Simulation summary

Calculations on tetragonal Rh8Ag in I4/mmm, no. 139 (at the lattice parameters of Pt8Ag) with DFT (LDA) yield a calculated band gap of 0.0 eV.
Calculations on tetragonal Nb3Si2 in P4/mbm, no. 127 ((100)-plane biaxial strain: -0.8%) with MACE-MPA-0 (machine-learned potential) yield a volume of 16 Å³/atom.
Calculations on monoclinic C8H18N2Te4 in C2/m, no. 12 (at 2 GPa) with rev-vdW-DF2 yield a hole mass (harmonic mean over directions) of 1.899 m_e.
Calculations on hexagonal MgAg5 in P-62m, no. 189 with MACE-MPA-0 (machine-learned potential) yield a volume of 18 Å³/atom.
As measured, LiCl (Fm-3m) has a band gap of 9.4 eV (rock salt, mostly low-temperature values). Calculations on B1 lithium chloride with GW (G0W0@PBE) yield a calculated smallest direct gap of 9.081 eV.
Calculations on monoclinic Mg4ZnCdO6 in C2, no. 5 ([010] axis strained uniaxially by -1%) with DFT (r2SCAN) yield a hole mass (harmonic mean over directions) of 0.949 m_e, an energy relative to the unstrained cell of 0.876 meV/atom and a uniaxial stress, positive in tension of -2.659 GPa.
Calculations on Cs2RuF6 in Fm-3m with DFT-PBEsol yield a net magnetic moment of 0.2 μB/atom.
With WC, we obtain for cubic TaPt in Pm-3m, no. 221 a formation energy of -0.3 eV/atom.
With hybrid DFT (HSE06), we obtain for monoclinic In6Al3GaP10 in Pm, no. 6 ((100)-plane biaxial strain: -3%) a volume of 23 Å³/atom.
Calculations on monoclinic Co2Cu4Al in C2/m, no. 12 ((001)-plane biaxial strain: -3%) with GAM yield a density of states within about 0.2 eV of the Fermi level of 0.723 states/eV per atom, a spin polarisation near the Fermi level of -57.96 % and a largest spin moment on one atom of 1.402 μB.
Calculations on monoclinic TiV2NbO8 in P2/m, no. 10 (at 5 GPa) with hybrid DFT (HSE06) yield a net magnetic moment of 0.2 μB/atom.
With PET-OMAD-S+D3(BJ) (machine-learned potential), we obtain for tetragonal CaZnSiGeN4 in I-4, no. 82 ((001)-plane biaxial strain: +2%) an energy relative to the unstrained cell of 2.972 meV/atom and a mean in-plane stress, positive in tension of 2.233 GPa.
Calculations on tetragonal Sr4BaO5 in I4/m, no. 87 with DFT-PBEsol (remark: without LO-TO splitting) yield a highest zone-center phonon frequency of 366 cm-1.
Calculations on trigonal VInSbF6 in P3, no. 143 (parallel spins) with MS1 yield a calculated band gap of 1.1 eV.
With optB88-vdW, we obtain for InAlSe2 in R-3m a lowest optical phonon at the zone centre (negative if imaginary) of 37.87 cm⁻¹.
With QSGW, we obtain for orthorhombic silicon monosulfide (SiS) in Imma, no. 74 a calculated smallest direct gap of 1.711 eV.
With DFT (LDA), we obtain for Sn2S3Se in C2/m a volume of 22 Å³/atom.
Calculations on GaIn4AsSb4 in R3m (+1.5% uniaxial strain along [0001], other dimensions held) with DFT-PBEsol yield a density of states within about 0.2 eV of the Fermi level of 0.079 states/eV per atom, an energy relative to the unstrained cell of 1.885 meV/atom and a uniaxial stress, positive in tension of 1.260 GPa.
Calculations on hexagonal Na2AgAuSe2 in P-6m2, no. 187 (at the lattice parameters of Na2AgAuTe2) with hybrid DFT (HSE06) yield a density of states within about 0.2 eV of the Fermi level of 0.035 states/eV per atom.
Calculations on tetragonal CoNi6Sb in P4/mmm, no. 123 ((110)-plane biaxial strain: +1%) with AM05 yield a density of states within about 0.2 eV of the Fermi level of 1.319 states/eV per atom, a spin polarisation near the Fermi level of -72.02 % and a largest spin moment on one atom of 1.869 μB.
With r2SCAN+rVV10, we obtain for tetragonal MoWSi4 in P4/nmm, no. 129 (ε_biax = +2% in the (001) plane, all other strains zero) a density of states within about 0.4 eV of the Fermi level of 0.097 states/eV per atom.
Calculations on tetragonal Ti3NbCoAl5 in P4mm, no. 99 with DFT (r2SCAN) yield a lattice constant a of 2.812 Å, a lattice constant c of 19.21 Å, a density of 4.706 g/cm³, a mean distance to the nearest neighbour of 2.700 Å, a shortest distance from Co to its first shell of neighbours of 2.440 Å and a longest distance from Co to its first shell of neighbours of 2.443 Å.
In experiments on TiC (Fm-3m) at ambient pressure, the volume is 10.13 Å³/atom (diffraction). With PET-OMAD-S (machine-learned potential), we obtain for hexagonal titanium carbide (TiC) in P63/mmc, no. 194 (at 2 GPa) a volume of 10 Å³/atom.
Calculations on monoclinic MnFe3Co2 in Pm, no. 6 with MEAM (force field) yield a bulk modulus of 190 GPa.
When unstrained Fe3Al (Fm-3m) is measured, the saturation moment per atom is 1.3 μB. Calculations on D03-ordered triiron aluminide ([110] axis strained uniaxially by +0.75%) with LDA (VWN) yield a net magnetic moment of 1.4 μB/atom.
With LAK, we obtain for rhombohedral Tl3AsS3 in R3m, no. 160 ((0001)-plane biaxial strain: +0.8%) an energy relative to the unstrained cell of 0.228 meV/atom and a mean in-plane stress, positive in tension of 0.199 GPa.
Calculations on BaSn2Te3 in P-3m1 (P3m1 order with 33% unlike pairs) with PET-OMAD-S (machine-learned potential) yield a volume of 35 Å³/atom.
With WC, we obtain for monoclinic LiMgSc8Au2Zn4 in P2/m, no. 10 (remark: doubtful: it includes the strain energy of another functional's geometry) a formation energy of -0.4 eV/atom.
With DFT (LDA), we obtain for hexagonal BaCo2Si in P63/mmc, no. 194 ((0001)-plane biaxial strain: -3.6%) (remark: doubtful) a volume of 18 Å³/atom.
Calculations on tetragonal TiNi2Si3 in I4/mmm, no. 139 with DFT (r2SCAN) yield a calculated band gap of 0.0 eV.
With DFT (r2SCAN), we obtain for monoclinic NaInAs in C2/m, no. 12 a lattice constant a of 10.96 Å, a lattice constant b of 4.127 Å, a lattice constant c of 7.654 Å, a density of 4.687 g/cm³, a mean distance to the nearest neighbour of 2.812 Å and a β of the conventional cell of 119.5 °.
With WC, we obtain for orthorhombic MgCuO2 in Cmme, no. 67 a density of states within about 0.4 eV of the Fermi level of 0.280 states/eV per atom.